First-principles data

CaAg₃F₆ (space group Cmmm, No. 65) by HSE06, on the structure from r²SCAN → clamped-ion dielectric permittivity ε(∞) 3.15
pyrochlore Lu2Ge2O7 (space group Fd-3m) by HSE06 hybrid DFT → clamped-ion dielectric permittivity ε(∞) 3.90, frequency of the lowest-lying optic mode at the zone centre 50 cm^-1, highest Γ-point phonon frequency including LO–TO splitting 790 cm^-1
Mg₂HfZrO₆ (space group R3, No. 146) by HSE06 hybrid DFT → clamped-ion dielectric permittivity ε(∞) 3.60, frequency of the lowest-lying optic mode at the zone centre 153 cm^-1, highest Γ-point phonon frequency including LO–TO splitting 737 cm^-1
ThZr₂O₆ (space group C2/m, No. 12) by HSE06 hybrid DFT → clamped-ion dielectric permittivity ε(∞) 3.92, frequency of the lowest-lying optic mode at the zone centre 101 cm^-1, highest Γ-point phonon frequency including LO–TO splitting 750 cm^-1
SrScAlO₄ (space group Pnma, No. 62) by HSE06 hybrid DFT → clamped-ion dielectric permittivity ε(∞) 3.67, frequency of the lowest-lying optic mode at the zone centre 98 cm^-1, highest Γ-point phonon frequency including LO–TO splitting 754 cm^-1
CeTi₇O₁₆ (space group Cm, No. 8) by r2SCAN meta-GGA → clamped-ion dielectric permittivity ε(∞) 5.84, frequency of the lowest-lying optic mode at the zone centre 51 cm^-1, highest Γ-point phonon frequency including LO–TO splitting 1030 cm^-1
Ba₃₅ZnO₃₆ (space group P3m1, No. 156) by r²SCAN0 → clamped-ion dielectric permittivity ε(∞) 3.70, frequency of the lowest-lying optic mode at the zone centre 46 cm^-1, highest Γ-point phonon frequency including LO–TO splitting 516 cm^-1
YHfTaO₆ (space group P2₁/c, No. 14) by r2SCAN meta-GGA → clamped-ion dielectric permittivity ε(∞) 4.32, frequency of the lowest-lying optic mode at the zone centre 56 cm^-1, highest Γ-point phonon frequency including LO–TO splitting 834 cm^-1
lanthanum orthotantalate (LaTaO₄) (space group C2/c, No. 15) by HSEsol → clamped-ion dielectric permittivity ε(∞) 4.15, frequency of the lowest-lying optic mode at the zone centre 106 cm^-1, highest Γ-point phonon frequency including LO–TO splitting 842 cm^-1 [observed: LaTaO4 (monoclinic P21/c): electronic permittivity = 4.63 (ceramic, 300 K, infrared reflectivity fit)]
Ra3(AsO4)2 (space group R-3m) by r2SCAN meta-GGA → clamped-ion dielectric permittivity ε(∞) 3.28, frequency of the lowest-lying optic mode at the zone centre 47 cm^-1, highest Γ-point phonon frequency including LO–TO splitting 876 cm^-1